Compound & Space group & Case & experiment & Functional & Remark & Result \\
\hline
Ga₃BN₂Sb₂ & Pm & - & - & rVV10 & - & volume per atom 17.9 Å^3/atom \\
AuInGeSe2S2 & C2 & -1.6% uniaxial strain along [100] & - & PBEsol0 & - & calculated VBM–CBM gap 2.26 eV \\
SrMgZrVO₆ & F-43m & - & - & vdW-DF-C09 & - & density of states N(E) averaged over approximately E_F ± 0.2 eV 0.278 states/eV per atom; spin polarization near E_F 85.88 %; maximum spin magnetic moment on a single atom 0.844 μB \\
Ta₂O₅ & Pbam & -2% uniaxial deformation along [100] & - & r²SCAN & - & longest O bond length in the first coordination shell 2.049 Å \\
Co₂TaAl & P4/mmm & same cell size and shape as Ti₂TaAl & unstrained Co2TaAl (phase not stated): saturation moment per atom = 0.375 μB (at 4.2 or 5 K) & rSCAN & - & net magnetic moment μ 0.53 μB/atom \\
Ba₂FeO₅ & I4mm & parallel spin configuration & - & HSE06 & - & calculated VBM–CBM gap 0.00 eV \\
Sc₂GeO₅ & C2/c & +2% strain along [010], no Poisson relaxation & - & SG4 & - & calculated E_g^dir 4.170 eV \\
CaIrCoSi₂ & C2 & - & - & PBEsol & - & volume per atom 15.6 Å^3/atom \\
V₂AlN & P6₃/mmc & - & - & RPA@PBEsol & doubtful: it includes the strain energy of another functional's geometry & formation energy from the elements -0.79 eV atom⁻¹ \\
W₂Re₂S₅Te₃ & P3m1 & (0001) in-plane biaxial strain of +2% & - & rev-vdW-DF2 & - & volume per atom 20.6 Å^3/atom \\
wurtzite MgS & P6₃mc & initial structure: wurtzite & - & DD-r2SCANH & - & calculated E_g^dir 5.697 eV \\
Ti₂WB₂ & P4/mbm & - & - & HSE06 & - & elastic stiffness coefficient c33 447.1 GPa; elastic stiffness coefficient c44 198.8 GPa; VRH Poisson's ratio 0.198; longitudinal sound speed in the polycrystalline material 7.582 km/s; polycrystalline shear wave velocity 4.651 km/s; Debye temperature from elastic constants 679.4 K \\
La₄CoAg₂ & C2/m & - & - & PBEsol & - & density of states N(E) averaged over approximately E_F ± 0.2 eV 0.915 states/eV per atom; Hill shear modulus 12.84 GPa; modulus of elasticity (Hill average) 34.87 GPa; VRH Poisson's ratio 0.358; longitudinal sound speed in the polycrystalline material 2.797 km/s; polycrystalline shear wave velocity 1.317 km/s \\
antiperovskite Ti₃InN & - & (111) in-plane biaxial strain of +2.4% & - & HSEsol & - & calculated VBM–CBM gap 0.00 eV \\
Mn₂Pd₅Si & Pbam & - & - & PBEsol & not the ground state & formation energy from the elements -0.40 eV atom⁻¹ \\
HfV₃ & P4/nmm & - & - & AM05 & - & volume per atom 15.1 Å^3/atom \\
SmMgPO & R-3m & - & - & PBEsol & - & ρ 5.079 g/cc; mean nearest-neighbour (NN) spacing 2.361 Å; a 4.052 Å; c 30.57 Å; average of the 4 shortest interatomic distances from the Sm site 2.360 Å \\
TiGeO4 & I-4 & +1.5% biaxial strain in the (001) plane & - & rigid-ion Morse (force field) & doubtful & volume per atom 22.2 Å^3/atom \\
Pt₅RuZn₄ & P4/mmm & - & - & PBEsol+SOC & - & density of states N(E) averaged over approximately E_F ± 0.2 eV 0.578 states/eV per atom \\
Pu2InGa & P4/mmm & - & - & PET-OMat-S (machine-learned potential) & - & elastic stiffness coefficient c11 76.68 GPa; elastic stiffness coefficient c12 28.54 GPa; elastic stiffness coefficient c13 38.87 GPa; elastic stiffness coefficient c33 99.09 GPa; elastic stiffness coefficient c44 55.87 GPa \\
TaNbS₄ & P-3m1 & (0001) in-plane biaxial strain of +2% & - & r²SCAN & - & density of states N(E) averaged over approximately E_F ± 0.4 eV 0.681 states/eV per atom \\
Ta₂W₃Mo₂ & R-3m & - & - & PBEsol & - & formation energy from the elements -0.13 eV atom⁻¹ \\
LaYMnRh₂ & Imm2 & - & - & PBEsol & - & volume per atom 20.2 Å^3/atom \\
HfTa₂VC₃ & R3m & - & - & r²SCAN & - & a 3.130 Å; c 30.03 Å; ρ 12.27 g/cc; mean nearest-neighbour (NN) spacing 2.171 Å \\
Sc₅AsTe₄ & Immm & - & - & PBEsol & - & lowest zone-centre optic mode frequency (negative when imaginary) 24.98 cm⁻¹ \\
CdCr₂VO₆ & R3 & - & - & PBEsol & - & incompressibility 204 GPa \\
Pt₂MoS₄Se₂ & P-6m2 & - & - & rev-vdW-DF2 & - & formation energy from the elements -0.15 eV atom⁻¹ \\
Pb₅SO₈ & P2₁/c & (001) biaxial strain, ε_∥ = +2%, ε_⊥ = 0 & - & GW (G₀W₀@PBE) & - & calculated E_g^dir 3.220 eV \\
CS₂ & Pnma & at p = 2 GPa & - & r2SCAN+D3(BJ) & - & calculated E_g^dir 2.784 eV \\
chalcopyrite AgAlTe₂ & - & at p = 1.5 GPa & AgAlTe2 (I-42d) at ambient pressure: band gap = 2.27 eV (300 K, room-temperature measurement quoted from Tell et al.) & r²SCAN & - & calculated E_g^dir 1.807 eV \\
GeSi₃C₃ & R3m & at p = 10 GPa & - & SevenNet-0 (machine-learned potential) & - & volume per atom 10.9 Å^3/atom \\
Li₂HfZr₃N₆ & Cm & at p = 4 GPa & - & r²SCAN & - & calculated VBM–CBM gap 2.11 eV \\